{"compound": "cubic aluminium nitride", "space_group": "F-43m, #216", "system": "-0.75% uniaxial strain along [111]", "method": "PET-OMat-S (machine-learned potential)", "total energy per atom referenced to zero strain [meV atom⁻¹]": 0.783, "uniaxial tensile stress (negative in compression) [GPa]": -3.095}
{"compound": "Co3PdSi4", "space_group": "R3", "method": "GFN1-xTB (tight binding)", "Voigt–Reuss–Hill shear modulus [GPa]": 55.41, "Hill-averaged Young's modulus [GPa]": 149.3, "single-crystal elastic constant C11 [GPa]": 244.2, "single-crystal elastic constant C12 [GPa]": 135.7, "single-crystal elastic constant C13 [GPa]": 126.3, "single-crystal elastic constant C33 [GPa]": 211.4}
{"compound": "ordered ZnTe0.5S0.5", "space_group": "P-4m2, #115", "method": "LDA", "hole effective mass mh* harmonically averaged over directions [m_0]": 0.194}
{"compound": "cubic perovskite lanthanum gallium oxide", "measured": "LaGaO3 (Pnma): band gap = 4.4 eV", "method": "LDA", "computed energy band gap [eV]": 3.3}
{"compound": "GaAlZnSe4", "space_group": "I-4, #82", "method": "GGA-PBEsol", "a [Å]": 5.504, "c-axis length [Å]": 10.88, "theoretical density [g cm⁻³]": 4.815, "average nearest-neighbor distance ⟨dNN⟩ [Å]": 2.415}
{"compound": "ordered In0.75Ga0.25As", "space_group": "Amm2, #38", "system": "at 8 GPa", "measured": "In0.75Ga0.25As (alloy, F-43m) at ambient pressure: band gap = 0.57 eV (13 K, photoluminescence)", "method": "GGA-PBE", "remark": "doubtful: the gap is so narrow that the bands may be crossed or inverted", "computed energy band gap [eV]": 0.0}
{"compound": "NbZr2HfO8", "space_group": "P-4m2, #115", "system": "+0.75% biaxial strain in the (001) plane", "method": "PET-OMAD-S (machine-learned potential)", "total energy per atom referenced to zero strain [meV atom⁻¹]": 2.233, "mean biaxial stress (tension positive) [GPa]": 4.338}
{"compound": "Cs2NiF4", "space_group": "I4/mmm", "method": "PBE+U", "a [Å]": 4.268, "c-axis length [Å]": 14.82}
{"compound": "Pd3Ge", "space_group": "Pm-3m, #221", "method": "GGA-PBE", "atomic volume [Å3/atom]": 15}
{"compound": "BiLiCs2Br6", "space_group": "Fm-3m, #225", "system": "+1% uniaxial strain along [111], other dimensions held", "method": "MACE-MPA-0 (machine-learned potential)", "total energy per atom referenced to zero strain [meV atom⁻¹]": 0.287, "uniaxial tensile stress (negative in compression) [GPa]": 0.247}
{"compound": "Ta3Zn2NaO10", "space_group": "P4/mmm, #123", "method": "SevenNet-l3i5+D3(BJ) (machine-learned potential)", "heat of formation [eV atom⁻¹]": -2.1}
{"compound": "Sr2InNiO5", "space_group": "Ima2", "method": "PBE+U", "atomic volume [Å3/atom]": 14}
{"compound": "NbZrHfN3", "space_group": "I4mm, #107", "system": "+2% biaxial strain in the (110) plane", "method": "rSCAN", "computed energy band gap [eV]": 0.0}
{"compound": "SrCaZr2O6", "space_group": "I-42m", "system": "+2% uniaxial strain along [001], other dimensions held", "method": "HSE06@PBE", "computed direct band gap [eV]": 5.646}
{"compound": "HfZrPb2O6", "space_group": "P4/mmm, #123", "system": "at 6 GPa", "method": "GGA-PBE", "computed energy band gap [eV]": 2.5}
{"compound": "tungsten(IV) sulfide", "system": "ultrathin sheet, -1% biaxial strain in its plane", "method": "GGA-PBEsol", "remark": "without LO-TO splitting", "top zone-centre optical mode [1/cm]": 443}